wurtzite beryllium telluride, neutral beryllium monovacancy (V_Be), 48-atom supercell
functional: DFT-HSE06
calculated maximum bandgap in the neighbourhood of the Fermi energy: 2.363 eV
calculated energy separation between the highest filled and lowest empty states: 0.000 eV
maximum atom-resolved spin moment: 0.168 μ_B
experiment: undoped BeTe (zincblende, F-43m): band gap 2.7 eV

Ge2Si (I-4m2), antimony on the germanium site (Sb_Ge) (next to 4 Si), dopant: Sb, 12.5%
functional: DFT-PBEsol
calculated maximum bandgap in the neighbourhood of the Fermi energy: 0.345 eV
calculated energy separation between the highest filled and lowest empty states: 0.000 eV

antiferrodistortive strontium titanium oxide, neutral antisite titanium on the strontium sublattice (Ti_Sr), 40-atom supercell
functional: PBEsol+U
remark: doubtful: the moment doesn't fit the electron count, so bands are partly filled on this k-mesh
calculated maximum bandgap in the neighbourhood of the Fermi energy: 1.271 eV
calculated energy separation between the highest filled and lowest empty states: 0.000 eV
experiment: undoped SrTiO3 (perovskite, I4/mcm): band gap 3.22 eV (single crystal, 8 K, photoluminescence)

lonsdaleite (carbon) (P63/mmc), substitutional arsenic impurity (As_C), substituted fraction x = 1/48
functional: DFT-PBEsol
calculated maximum bandgap in the neighbourhood of the Fermi energy: 2.605 eV
calculated energy separation between the highest filled and lowest empty states: 0.000 eV
experiment: undoped C (phase not stated): band gap 5.2 eV

tungsten sulfide selenide (WSeS) (C2/m), neutral selenium self-interstitial (Se_i), 24-atom supercell
functional: rev-vdW-DF2
calculated maximum bandgap in the neighbourhood of the Fermi energy: 0.597 eV
calculated energy separation between the highest filled and lowest empty states: 0.597 eV
experiment: WSeS (P3m1): optical gap 1.9 eV (film, 1 layer, 0 K, photoluminescence)

ordered AlP0.75As0.25 (P-4m2), neutral arsenic monovacancy (V_As), +1.5% biaxial strain in the (001) plane, 32-atom supercell
functional: HSE03
remark: doubtful
calculated maximum bandgap in the neighbourhood of the Fermi energy: 1.045 eV
total spin magnetic moment of the cell: 1 μ_B

tantalum(V) oxide (Ta2O5) (Cmmm), nitrogen on the oxygen site (N_O) (site 3 of 3), biaxial ε∥ = +0.8% on (001), 20% N
functional: DFT-PBEsol
calculated maximum bandgap in the neighbourhood of the Fermi energy: 1.489 eV
calculated energy separation between the highest filled and lowest empty states: 0.000 eV
experiment: undoped Ta2O5 (Amm2): band gap 4.0 eV (powder, diffuse reflectance)

wurtzite CdS (P63mc)
functional: DFT-r2SCAN
calculated maximum bandgap in the neighbourhood of the Fermi energy: 1.613 eV
calculated energy separation between the highest filled and lowest empty states: 1.613 eV
experiment: band gap 2.41 eV (wurtzite, 300 K)